Crystal  Symmetry  Functional  Remark  Result  experiment
LuIr2P2  I4/mmm  r2SCAN meta-GGA  -  calculated band gap 0.00 eV  -
Si2N2H3Cl13  P1, triclinic  r2SCAN+D4  -  volume 24.3 Å³/atom  -
FeNiF6  P4/m, tetragonal  r2SCAN linear response, Monte Carlo  -  Néel temperature by linear response 568 K  -
Be2B2O5  Aea2  r2SCAN meta-GGA  -  density 3.06 g/cm³; cohesive energy 6.49 eV/atom  -
Li2FeSiO4  P2/c  r2SCAN+U  -  formation energy -2.36 eV/atom  -
V2F5  C2/c  r2SCAN meta-GGA  -  net magnetic moment 0.71 μB/atom  -
LiCdI3  P-3m1  r2SCAN+rVV10  -  calculated least direct gap 1.90 eV  -
InCsP2  P21, monoclinic  r2SCAN+rVV10  -  bulk modulus 31 GPa  -
InBeCuS3  P21, monoclinic  HSE06 hybrid DFT  -  calculated least direct gap 2.16 eV  -
FeMgLiF6  P-31c, trigonal  r2SCAN meta-GGA  -  formation energy -3.14 eV/atom  -
Rb3BP2  C2/c, monoclinic  HSE06 hybrid DFT  -  calculated band gap 2.34 eV  -
CrTiS2  P21/m  r2SCAN meta-GGA  -  largest atomic moment 3.35 μB; magnetisation 0.00 T; size of the spin polarisation at Fermi level 0.0 %  -
Li3Cs3SbAs  R3m, rhombohedral  r2SCAN meta-GGA  -  density 3.44 g/cm³; energy above competing phases 50 meV/atom; cohesive energy 2.15 eV/atom  -
CsCu2VS4  Pma2  r2SCAN+rVV10  -  volume 26.0 Å³/atom  -
ZrTiCu2  P4mm  r2SCAN meta-GGA  -  net magnetic moment 0.00 μB/atom  -
PdRb2Se4S2  P42/m, tetragonal  r2SCAN+rVV10  -  density 4.34 g/cm³; cohesive energy 3.15 eV/atom  -
Cr2SrO4  Fd-3m, cubic  r2SCAN meta-GGA  -  calculated least direct gap 2.53 eV  -
Ag2Mg3  P4132, cubic  r2SCAN meta-GGA  -  volume 19.4 Å³/atom  -
Na2Mo3O10  Fmm2  r2SCAN meta-GGA  -  calculated least direct gap 2.74 eV  -
CsLiBr2  P4/nmm  HSE06 hybrid DFT  -  calculated band gap 5.53 eV  -
PtLaSb  P63/mmc, hexagonal  r2SCAN meta-GGA  -  volume 25.5 Å³/atom  -
UIr2BeSi  P4/nmm  r2SCAN meta-GGA  -  largest atomic moment 2.14 μB; magnetisation 0.00 T; size of the spin polarisation at Fermi level 0.0 %; lead of parallel spins over the best other order -63 meV per magnetic atom  -
P3N5H4Br6  P1  r2SCAN+D4  -  net magnetic moment 0.00 μB/atom  -
quartz-type boron phosphate  P3121, trigonal  DFT (PBE)  -  volume 10.0 Å³/atom  volume = 9.48 Å³/atom (diffraction)
Cu3SbS3  R-3, rhombohedral  r2SCAN meta-GGA  -  net magnetic moment 0.00 μB/atom  -
Ni2LiO4  Imma, orthorhombic  r2SCAN+U  -  formation energy -1.23 eV/atom  -
Fe2GeN3  C2221, orthorhombic  r2SCAN meta-GGA  -  largest atomic moment 3.27 μB; magnetisation 0.00 T; lead of parallel spins over the best other order -321.6 meV per magnetic atom  -
AlMn3TlO8  R-3m, rhombohedral  r2SCAN+rVV10  -  formation energy -2.15 eV/atom  -
TiCu3NaSe4  P-43m, cubic  r2SCAN meta-GGA  -  net magnetic moment 0.00 μB/atom  -
Ta4UN5  P63/mmc, hexagonal  r2SCAN meta-GGA  the magnetic order is undecided  largest atomic moment 1.28 μB; magnetisation 0.20 T; size of the spin polarisation at Fermi level 46 %; lead of parallel spins over the best other order 0.0 meV per magnetic atom  -
Fr2CuIrC6N6  Fm-3m, cubic  HSE06 hybrid DFT  -  calculated band gap 3.30 eV  -
Sr2P2Se6  P21/c, monoclinic  HSE06 hybrid DFT  -  calculated least direct gap 3.18 eV  -